First-principles data

Within DFT-r2SCAN, Zr₃Ni₃Ge₂Si [P6̄2m] is found to have a formation energy of -0.80 eV/atom. Within MEAM (force field), CoFe4Ni3 [C2] is found to have a lowest optical phonon at the zone centre (negative if imaginary) of 120.9 cm⁻¹. Ti₅Ir₃Ga₂ [P3m1] was studied in PET-OMat-S (machine-learned potential), where its lowest optical phonon at the zone centre (negative if imaginary) equals 33.01 cm⁻¹. Within DFT-HSE06, 4H-SiC is found to have a computed smallest direct gap of 4.413 eV, a shear modulus (Hill average) of 202.5 GPa, a Young's modulus (Hill average) of 471.1 GPa, an elastic constant C11 of 531.3 GPa, an elastic constant C12 of 114.9 GPa and an elastic constant C13 of 56.31 GPa. Experiment gives it a Young's modulus of 480 GPa (4H, single crystal, 298 K, p-type layer, doubly-clamped beams, resonant beam frequency), a C11 of 502 GPa (hexagonal (4H, 6H), single crystal, one value given for both 4H and 6H), a C12 of 95 GPa (hexagonal (4H, 6H), single crystal, one value given for both 4H and 6H) and a C13 of 52 GPa (4H, 300 K). Experiment gives SiC (cubic, F-43m) a smallest direct gap of 6.0 eV (300 K). Experiment gives SiC (α, P63mc) a shear modulus of 171 GPa. Within DFT (LDA), Ta2TiVC3 [Cm] is found to have a density of states within about 0.2 eV of the Fermi level of 0.461 states/eV per atom. Ba2BiSbO2Te3 [Cm] was studied in DFT-PBEsol (remark: doubtful), where its electron effective mass equals 0.24 m_e. Within DFT-PBEsol, hexagonal Mn₃Sn is found to have a transverse speed of sound in a polycrystal of 2.965 km/s and an elastic Debye temperature of 417.0 K. CsCaP [P4/nmm] was studied in DFT-PBEsol, where its bulk modulus equals 24 GPa. Pb₅MgSe₃Te₃ [P3m1] (-1.5% (112̄0) biaxial strain) was studied in DFT-r2SCAN, where its volume equals 30.1 Å³/atom. Within r²SCAN+rVV10, Cr₂OSeBr₂ [Pmmn] (external pressure of 1 GPa) is found to have a magnetic moment of 1.00 μB/atom. TiAlO₃ [Pnma] (ε_[010] = +3%, uniaxial) was studied in PBEsol+DMFT, where its computed band gap equals 0.76 eV. Within DFT-PBEsol, NiAu₃ [I4/mmm] is found to have a mean Fermi velocity of 5.596 10⁵ m/s. Fe6AlGe2 [P-62m] was studied in rMGGAC, where its density of states within about 0.2 eV of the Fermi level equals 0.624 states/eV per atom, its spin polarisation near the Fermi level equals -66.37 % and its largest spin moment on one atom equals 2.662 μB. Within DFT-HSE06, LuVNO [P4/mmm] (+1.5% (001) biaxial strain) is found to have a computed band gap of 2.04 eV. CrCoGe [P6̄2m] was studied in DFT-PBEsol, where its volume equals 12.3 Å³/atom. In the lab, CrCoGe (P63/mmc) shows a volume of 12.43 Å³/atom (300 K, diffraction). RuNi₁₂Ga₃ [P4/mmm] was studied in DFT-PBEsol, where its density of states within about 0.4 eV of the Fermi level equals 1.149 states/eV per atom, its spin polarisation near the Fermi level equals -5.36 % and its largest spin moment on one atom equals 0.165 μB. YZn₂SbO₆ [R3] was studied in DFT-PBEsol, where its shear modulus (Hill average) equals 63.38 GPa, its Young's modulus (Hill average) equals 166.9 GPa, its elastic constant C11 equals 267.8 GPa, its elastic constant C12 equals 133.7 GPa and its elastic constant C13 equals 98.88 GPa. Fe₂Pt₃Ni₂ [I4mm] was studied in EAM (force field) (remark: doubtful: it relaxed to a cell whose proportions differ from the given one's by over 8%; without LO-TO splitting), where its highest zone-center phonon equals 286 cm-1. ordered InTe₀.₅Se₀.₅ [P6̄m2] (ordered P6̄m2 structure with 0% unlike-atom pairs) was studied in TM (remark: doubtful: it includes the strain energy of another functional's geometry), where its energy relative to the P-6m2 order with 33% unlike pairs equals -0.086 meV/atom. C15 PuNi2 [Fd-3m] was studied in WC, where its magnetic moment equals 1.69 μB/atom. NiAuPd₃Ga [P6̄m2] was studied in optPBE-vdW, where its density of states within about 0.2 eV of the Fermi level equals 0.567 states/eV per atom. Within DFT-HSE06, AgZnAlSe₃ [Cm] (ordered Cm structure with 71% unlike-atom pairs) is found to have a lattice constant a of 13.60 Å, a lattice constant b of 4.011 Å, a lattice constant c of 5.938 Å, a density of 4.981 g/cm³ and a mean distance to the nearest neighbour of 2.436 Å. PdSn₄ [Ccce] (+2% (001) biaxial strain) was studied in PET-OMAD-S (machine-learned potential), where its volume equals 24.0 Å³/atom. Experimentally, unstrained PdSn4 (Ccce) has a volume of 23.55 Å³/atom (diffraction). Li₂AgF₃ [P3̄m1] (external pressure of 1.5 GPa) was studied in DFT-r2SCAN, where its electron effective mass equals 1.19 m_e.